Computed values

r²SCAN+rVV10 gives the (102) surface of Na2Ca2(CO3)3 [Amm2] a surface energy of 0.77 J/m².
r2SCAN gives Cl<sub>i</sub> in khatyrkite (copper dialuminide) a binding energy of one added Cl atom of -0.95 eV, a volume that one added Cl atom takes up of 28.1 Å³ and a change of the cell's net moment with one Cl atom added of 0.00 μB.
r2SCAN predicts that Sr<sub>2</sub>CdIrO<sub>6</sub> [P2<sub>1</sub>/c, monoclinic] has a bulk modulus of 133 GPa.
RPBE predicts that the (001) facet of LuNbSi [P4/nmm, tetragonal] has an adsorption energy of O by RPBE of -1.524 eV.
r²SCAN+rVV10 predicts that Pt<sub>2</sub>HgBi [P-6m2, hexagonal] has a net moment of 0.00 μB per atom.
r2SCAN predicts that Ga2SiS [I-42d] has a volume of 21.5 Å³ per atom.
r²SCAN with spin-orbit coupling predicts that CaHfN<sub>2</sub> [R-3m, rhombohedral] has a spin splitting at the valence edge in r2SCAN of 0.000 meV, a linear coefficient of the valence edge's spin splitting in r2SCAN of 0.00 eV Å, a share of Rashba's pattern in the valence edge's spins in r2SCAN of 0.00 %, a spin splitting at the conduction edge in r2SCAN of 0.000 meV and a linear coefficient of the conduction edge's spin splitting in r2SCAN of 0.00 eV Å.
r²SCAN+rVV10 gives V<sub>Ga</sub><sup>×</sup> in Y<sub>6</sub>GaSe<sub>5</sub> [C2/m, monoclinic] (Ga-rich regime) a defect formation energy of 2.71 eV.
r2SCAN gives the (210) surface of Heusler Co2MnSi [Fm-3m] a work function of 4.23 eV.
r2SCAN predicts that LiNiFeO<sub>4</sub> [P-1, triclinic] has an energy of formation of -1.50 eV per atom.
r²SCAN+rVV10 predicts that the (001) facet of Ag<sub>2</sub>SiS<sub>3</sub> [P2<sub>1</sub>/c, monoclinic] has a semilocal electron affinity of 3.84 eV and a semilocal ionisation energy of 5.67 eV.
r2SCAN gives BaGa<sub>2</sub>B<sub>2</sub>O<sub>7</sub> [Cmcm, orthorhombic] a volume of 12.4 Å³ per atom. Measurements on it find a volume of 12.36 Å³/atom (diffraction).
G₀W₀@r²SCAN gives Sr<sub>3</sub>CdO<sub>4</sub> [Cmmm, orthorhombic] a calculated band gap by G0W0 of 4.05 eV.
r2SCAN gives KV<sub>4</sub>O<sub>10</sub> [Cmcm, orthorhombic] (remark: the magnetic order is undecided) a largest atomic moment of 0.24 μB, a magnetisation of 0.00 T, a size of the spin polarisation at Fermi level of 0.00 % and a lead of parallel spins over the best other order of -1 meV per magnetic atom.
r²SCAN+rVV10 gives SrRu<sub>2</sub>Sb<sub>2</sub> [I4/mmm, tetragonal] a bulk modulus of 93 GPa.
r2SCAN predicts that Lu8NiGe3O20 [P1] has a net moment of 0.00 μB per atom.